Computed values

Q: What does r2SCAN give for MgMn6Sn4As2 in P6/mmm?
A: The cell volume per atom is 19.1 A^3/atom.

Q: What does PBE give for LaCo2Cu3 in P6/mmm?
A: The crystal density is 8.24 g/cm^3, the energy relative to competing phases is 107 meV atom⁻¹, the atomisation energy per atom is 4.16 eV per atom and the DOS at the Fermi level is 0.93 per eV per atom.

Q: What does r2SCAN give for YCuAs2 in P4/nmm?
A: The modulus of elasticity in shear is 45 GPa and the modulus of elasticity in tension is 117 GPa.

Task: estimate the r²SCAN+rVV10 result for In2TiBr6 in Fm-3m.
Answer: cell volume per atom 29.5 A^3/atom

Task: estimate the r2SCAN result for CuNi2Pd3Te4 in Cm (NSP calculation).
Answer: formation energy -0.23 eV per atom

Q: What does r2SCAN give for ScPt2B in P6222?
A: The magnetization M is 0.00 Bohr magnetons per atom.

Q: What does r2SCAN give for VMn2Co3As3 in Imm2?
A: The site magnetic moment (max.) is 3.61 μ_B, the net magnetization is 0.65 T, the spin polarization ratio at the Fermi energy (absolute value) is 100 % and the magnetic energy difference ΔE = E_other − EFM (lowest-energy other order) is 68 meV per magnetic atom.

Task: estimate the r²SCAN+rVV10 result for BeGaReO6 in P21.
Answer: cell volume per atom 13.2 A^3/atom

Q: What does r2SCAN give for Li2TaSbO6 in R3?
A: The magnetization M is 0.00 Bohr magnetons per atom.

Task: estimate the r2SCAN result for Na2CuF4 in I4/mmm.
Answer: formation energy -2.25 eV per atom

Task: estimate the r2SCAN result for ScNi2Sb in Fm-3m.
Answer: K0 143 GPa

Task: estimate the r2SCAN result for Li2ReP in P4/nmm.
Answer: cell volume per atom 12.5 A^3/atom

Task: estimate the r2SCAN result for TiSiP in P4/nmm.
Answer: crystal density 4.02 g/cm^3, atomisation energy per atom 4.95 eV per atom and DOS at the Fermi level 0.33 per eV per atom

Q: What does r2SCAN give for Mg7Rh in Im-3m?
A: The magnetization M is 0.00 Bohr magnetons per atom.

Q: What does HSE06 give for CuHgTeBr in Pmma?
A: The computed Eg is 1.86 eV.

Q: What does r2SCAN give for GdRuAl4 in Cmcm?
A: The crystal density is 5.57 g/cm^3, the energy relative to competing phases is 145 meV atom⁻¹, the atomisation energy per atom is 4.64 eV per atom and the DOS at the Fermi level is 0.42 per eV per atom.

As measured, HgO (Pnma) has a formation enthalpy of -21.6 kcal/mol, or -0.468 eV/atom (yellow form).
Q: What does r²SCAN+rVV10 give for HgO in I41/acd?
A: The formation energy is -0.32 eV per atom.

Task: estimate the PBE result for Ba2InSbSe5 in Cmc21.
Answer: magnetization M 0.00 Bohr magnetons per atom

Task: estimate the r²SCAN linear response result for CsMgFeS3 in Cmcm.
Answer: linear-response magnon speed 47.8 km s⁻¹

Q: What does r²SCAN+U+rVV10 give for ScCrF5 in P21/m?
A: The cell volume per atom is 14.6 A^3/atom.

Q: What does r²SCAN+U give for Lu2Mn13O16 in C2/m?
A: The crystal density is 6.12 g/cm^3 and the energy relative to competing phases is 45 meV atom⁻¹.

Task: estimate the r2SCAN result for NaCaRh4As4 in P4/mmm.
Answer: modulus of elasticity in shear 19 GPa and modulus of elasticity in tension 51 GPa

Task: estimate the r2SCAN result for LaMnSiN3 in C2/m.
Answer: formation energy -1.07 eV per atom

Task: estimate the r²SCAN+rVV10 result for Ba2ThSe6 in I41/amd (NSP calculation).
Answer: cell volume per atom 29.7 A^3/atom

Task: estimate the r2SCAN result for K2EuTa2O7 in I4/mmm.
Answer: crystal density 6.80 g/cm^3, atomisation energy per atom 6.30 eV per atom and DOS at the Fermi level 0.24 per eV per atom

Task: estimate the r²SCAN+D4 result for PBr5 in P-43m.
Answer: magnetization M 0.00 Bohr magnetons per atom

Task: estimate the derived from G₀W₀@HSE06 result for KAuS in Cmcm.
Answer: G₀W₀ quasiparticle gap opening relative to HSE06 0.87 eV

Q: What does r2SCAN give for MnAlB4 in P6/mmm?
A: The crystal density is 4.13 g/cm^3, the atomisation energy per atom is 5.45 eV per atom and the DOS at the Fermi level is 0.192 per eV per atom.

When SiI3 (R-3) is measured, the volume is 40.90 Å³/atom (173 K, diffraction).
Task: estimate the r²SCAN+D4 result for SiI3 in R-3.
Answer: cell volume per atom 42.5 A^3/atom

Task: estimate the PBE result for Li2LaCuAs2 in C2/m.
Answer: computed Eg 0.00 eV

Measurements on K3PdH5 (P4/mbm) find a volume of 17.83 Å³/atom (diffraction).
Task: estimate the r2SCAN result for K3PdH5 in P4/mbm.
Answer: cell volume per atom 17.3 A^3/atom

Task: estimate the PBE result for Ru2HfSi in I4/mmm (NSP calculation).
Answer: crystal density 11.46 g/cm^3 and atomisation energy per atom 6.86 eV per atom